First-principles data

Formula	Space group	Case	Functional	Remark	Result	measured
Pt<sub>2</sub>SI<sub>2</sub>	I4<sub>1</sub>/amd, #141	-	rev-vdW-DF2	-	volumetric mass density 7.39 g/cm^3; energy above the convex hull of competing phases 60 meV atom⁻¹	-
W<sub>2</sub>MoIr<sub>6</sub>Zn	Pm, #6	no spin	r2SCAN	-	volumetric mass density 19.21 g/cm^3; cohesion energy 6.79 eV atom⁻¹; total DOS at the Fermi energy 0.67 per eV per atom	-
CoBeSi	P4/nmm	-	r2SCAN	-	compression modulus 155 GPa	-
TlLu<sub>6</sub>Sc<sub>5</sub>O<sub>18</sub>	Pc, #7	-	HSE06	-	calculated E<sub>gap</sub> 4.58 eV	-
Bi8S3	R-3m	-	r2SCAN+rVV10	-	average volume per atom 30.8 Å³/atom	-
K4CrAgAs3	P21/m	-	r2SCAN	-	ΔH<sub>f</sub> -0.47 eV atom⁻¹	-
LaCo3	R-3m	-	PBE	-	average volume per atom 17.8 Å³/atom	-
tantalum carbide	P6<sub>3</sub>/mmc, #194	compare: structure	RPBE	-	RPBE equilibrium volume 11.53 Å³/atom; RPBE enthalpy of formation ΔH<sub>f</sub> at 0 K -0.504 eV atom⁻¹	TaC (Fm-3m): volume 11.04 Å³/atom (diffraction), formation enthalpy -144.1 kJ/mol (298 K)
NaCaBi	P-62m, #189	-	r2SCAN+rVV10	-	volumetric mass density 5.02 g/cm^3; energy above the convex hull of competing phases -30 meV atom⁻¹; cohesion energy 2.80 eV atom⁻¹	-
Cu2GaSe2I	I-4m2	-	r2SCAN+rVV10	-	volumetric mass density 5.76 g/cm^3; energy above the convex hull of competing phases 22 meV atom⁻¹; cohesion energy 3.44 eV atom⁻¹	-
Rh<sub>2</sub>Pt<sub>6</sub>B	Fm-3m, #225	-	r2SCAN	-	ΔH<sub>f</sub> -0.01 eV atom⁻¹	-
CaEuPb	Pnma, #62	-	r2SCAN	-	ΔH<sub>f</sub> -0.72 eV atom⁻¹	-
manganese(III) hydroxide	P1, #1	-	r2SCAN+rVV10	-	max. atomic moment 3.85 μB; volume magnetization μ<sub>0M</sub> 0.90 T	-
NaEuAu<sub>3</sub>P<sub>2</sub>	R-3m, #166	-	r2SCAN	-	volumetric mass density 8.01 g/cm^3; cohesion energy 3.48 eV atom⁻¹; total DOS at the Fermi energy 0.16 per eV per atom	-
TbMg<sub>7</sub>	R-3m, #166	no spin	PBE	-	average volume per atom 24.1 Å³/atom	-
BaCeYb2O5	Cmc21	-	r2SCAN+U	the magnetic order is undecided	max. atomic moment 0.91 μB; volume magnetization μ<sub>0M</sub> 0.00 T; unsigned degree of spin polarisation at E<sub>F</sub> 100 %	-
YHS	P-6m2	-	r2SCANh	-	average volume per atom 15.1 Å³/atom	-
CsMo<sub>3</sub>O<sub>8</sub>	P-3m1, #164	-	HSE06	-	calculated E<sub>g</sub>^dir 2.03 eV	-
rubidium orthovanadate	P-42<sub>1</sub>c, #114	-	r2SCAN	-	ΔH<sub>f</sub> -2.31 eV atom⁻¹	-
RbNdRu4P4	C2/m	-	r2SCAN	-	ΔH<sub>f</sub> -0.86 eV atom⁻¹	-
ordered In<sub>0.75</sub>Ga<sub>0.25</sub>P	P-43m, #215	-	HSE06	-	average volume per atom 24.3 Å³/atom	-
cesium hexabromopalladate(IV)	I4/mmm, #139	-	HSE06	-	calculated E<sub>gap</sub> 1.20 eV	Cs2PdBr6 (Fm-3m): band gap 1.6 eV
Ta<sub>3</sub>Pt	Pm-3n, #223	-	r2SCAN	-	modulus of rigidity (G) 109 GPa; modulus of elasticity 283 GPa	-
AlBN<sub>2</sub>	P2<sub>1</sub>/c, #14	-	r2SCAN	-	ΔH<sub>f</sub> -1.34 eV atom⁻¹	-